First-principles data

compound, symmetry, measured, method, result
barium zinc oxysulfide, Cmcm, "band gap 3.9 eV (powder, diffuse reflectance)", rev-vdW-DF2, computed Eg 2.29 eV
zircon-type yttrium chromate(V), -, "a = 7.089, c = 6.281 Å (zircon, 300 K, powder XRD)", HSEsol, a 7.048 Å; lattice parameter c 6.169 Å
potassium cyanide, Pmmn, "a = 4.187 Å (45 K, time-of-flight neutron powder diffraction, on the paper's own axes)", DFT-r2SCAN, a 4.199 Å; b-axis length 6.085 Å; lattice parameter c 5.300 Å
zircon-type terbium orthovanadate, -, "C11 240 GPa, C12 55 GPa", PBE+U, polycrystalline shear modulus G 48.7 GPa; Young's modulus (isotropic average) 130 GPa; Poisson's ratio (polycrystalline average) 0.330; elastic stiffness constant C11 226 GPa; elastic stiffness constant C12 43.4 GPa; elastic stiffness constant C13 81.7 GPa